- orthorhombic Na<sub>6</sub>SbAsO<sub>6</sub> [Fmm2]: r²SCAN net spin moment 0.00 μ_B/atom
- Y2RuIr [P4/mmm], (114) surface: r²SCAN work function 3.23 eV
- Pd4Ag3Hg [Cmcm]: r²SCAN volume 16.4 A^3/atom
- (0001) hexagonal MgTa<sub>5</sub>N<sub>6</sub> surface [P6<sub>3</sub>/mmc]: r²SCAN work function 3.26 eV
- (110) orthorhombic Zr<sub>2</sub>Ru<sub>5</sub>Ga<sub>2</sub> surface [Cmcm]: r²SCAN work function 4.28 eV
- La3GeC [Pm-3m]: r2SCAN+rVV10 bulk modulus B 67 GPa
- Bi3SnTa3WO16 [P-1]: r²SCAN calculated energy gap 1.99 eV
- (201) tetragonal molybdenum iron boride surface [P4/mbm]: r²SCAN specific surface energy 2.97 J/m^2
- triclinic Na<sub>4</sub>Mn<sub>11</sub>O<sub>24</sub> [P1]: r2SCAN+U maximum local moment m<sub>max</sub> 2.59 μ_B, saturation magnetisation μ_0M_s 0.24 T, lowest energy among non-FM spin configurations, referenced to FM -6 meV per magnetic atom
- Ir3ZnGa2 [P-3m1]: r²SCAN shear modulus G 106 GPa, E-modulus 277 GPa
- orthorhombic scandium sesquitelluride [Fddd]: HSE06 calculated energy gap 0.60 eV
- trigonal Co<sub>2</sub>Ga<sub>4</sub>O<sub>9</sub> [P-3c1]: r2SCAN+U shear modulus G 117 GPa, E-modulus 304 GPa
- tetragonal VWSn [P4/nmm]: r²SCAN net spin moment 0.48 μ_B/atom
- PtGaSi [R-3m], (01-12) surface: r²SCAN work function 4.85 eV
- hexagonal CrCoAs [P-62m]: r²SCAN ΔE<sub>f</sub> -0.22 eV per atom
- hexagonal Zr<sub>5</sub>ZnSn<sub>3</sub> [P6<sub>3</sub>/mcm]: r2SCAN, quasi-harmonic to first order r²SCAN orientation-averaged coefficient of linear thermal expansion at 300 K 9.0 10⁻⁶/K, r²SCAN mean coefficient of linear thermal expansion (CLTE) between 300 and 1000 K 9.4 10⁻⁶/K, r2SCAN-calculated mean Grüneisen constant at 300 K 1.61, isochoric temperature derivative of pressure at 300 K from r2SCAN 3.04 MPa/K
- cubic Hf<sub>3</sub>Te<sub>2</sub>O<sub>12</sub> [Ia-3d]: r²SCAN net spin moment 0.00 μ_B/atom
- RbDyTe2 [R-3m]: HSE06 volume 37.5 A^3/atom
- VP2O7 [P-1]: r²SCAN volume 12.5 A^3/atom [experiment: volume = 13.61 Å³/atom (293 K, diffraction)]
- cubic Fe<sub>12</sub>Al<sub>4</sub>C<sub>3</sub> [Im-3m]: r²SCAN bulk modulus B 156 GPa
- (010) monoclinic MgAl<sub>2</sub>SnN<sub>4</sub> surface [Pc]: r²SCAN specific surface energy 1.74 J/m^2
- RbHf6N7 [P3m1]: r²SCAN mass density 11.64 g/cm³, E<sub>hull</sub> (compound itself excluded from the hull) 24 meV/atom, E<sub>coh</sub> 6.92 eV per atom, electronic DOS g(E<sub>F</sub>) 0.13 per eV per atom
- cubic Mg<sub>12</sub>Zn<sub>3</sub>TcTe<sub>16</sub> [I-43m]: r²SCAN volume 32.8 A^3/atom
- Ba4Ti7TaAs8O4 [Pmmm]: r²SCAN ΔE<sub>f</sub> -1.75 eV per atom